Computed values

CaCe(AsO4)2 [I-4m2]
functional: DFT (r2SCAN)
volume per atom: 13.5 Å³ per atom

In2Ti3TeO12 [C2]
functional: DFT (r2SCAN)
volume per atom: 11.4 Å³ per atom

BaSrTiTcO6 [F-43m]
functional: DFT (r2SCAN)
volume per atom: 12.6 Å³ per atom

AgCoF5 [C2/c]
functional: DFT (r2SCAN)
volume per atom: 13.7 Å³ per atom
expt.: volume = 13.41 Å³/atom (293 K, diffraction)